Computed values

the Bethe-Salpeter equation (on r²SCAN's bands) gives delafossite AgScO2 a S_1 exciton binding energy (BSE) of 0.332 eV, a first bright exciton energy above S_1 of 0.000 meV, an offset above S_1 of the lowest singlet exciton that is not optically dark of 0.000 meV, a total oscillator strength of the first bright excitonic transition of 9.84 per nm³, an oscillator strength f of the lowest-energy bright exciton, maximized over light polarization of 14.8 per nm³ and an exciton singlet–triplet splitting of 77.5 meV.

When Bi4Se3 (R-3m) is measured, the volume is 30.08 Å³/atom (diffraction). HSE06+D3 predicts that rhombohedral Bi4Se3 (space group R-3m) has an average volume per atom of 28.7 Å3/atom.

r²SCAN+D4 gives orthorhombic Ge6S7 (space group Cmcm) an average volume per atom of 24.6 Å3/atom.

r²SCAN+U predicts that orthorhombic NiPd4O5 (space group Ama2) has a ρ of 7.70 g cm⁻³ and a decomposition energy (negative if stable) of 30 meV/atom.

DFT-r2SCAN predicts that the (0 0 1) facet of monoclinic PbGdFeTiO6 (space group P21) has a surface energy per unit area of 0.66 J/m².

DFT-r2SCAN gives hexagonal aluminum monosulfide (AlS) (space group P63/mmc) a bulk modulus B of 25 GPa.

DFT-r2SCAN gives rhombohedral Ba2Be2TiO6 (space group R-3m) a formation energy of -3.11 eV atom⁻¹.

DFT-r2SCAN gives trigonal ZnGeTeO6 (space group P321) an ε_elec from r2SCAN of 4.35.

r²SCAN+rVV10 predicts that Nb3Pb4BiTe2 (space group P4/mmm) has a magnetic moment of 0.00 Bohr magnetons per atom.

r²SCAN, from the optical spectrum gives monoclinic Hg2TeF5 (space group Cm) a free-carrier plasma energy of 3.34 eV.

DFT-r2SCAN gives cubic RuGe (space group Pm-3m) a shear modulus of elasticity of 75.1 GPa and a Young's modulus E of 204 GPa.

r²SCAN, from the Fermi surface gives tetragonal La2BiO2 (space group I4/mmm) an average plasma frequency of 4.14 eV.

DFT-r2SCAN predicts that tetragonal Bi4O4TeCl2 (space group I4/mmm) has a formation energy of -1.20 eV atom⁻¹.

DFT-HSE06 predicts that tetragonal HgCd2ZnSe4 (space group I-42m) has a calculated energy gap of 1.23 eV.

Boltzmann equation in PET-OMat, on a structure that the potential relaxed and DFT didn't predicts that Sr3Mg3Mn2Pt4O18 (space group C2/m) (temperature: 300) (remark: without scattering by spins) has a κ_lat along the b axis at 300 K from the phonon Boltzmann equation with a machine-learned potential of 8.24 W/m·K and a κ_L along c at 300 K (MLIP-BTE) of 1.84 W/m·K.

DFT-r2SCAN predicts that monoclinic Cs5ScWO4(BO3)2 (space group P21) has a magnetic moment of 0.00 Bohr magnetons per atom.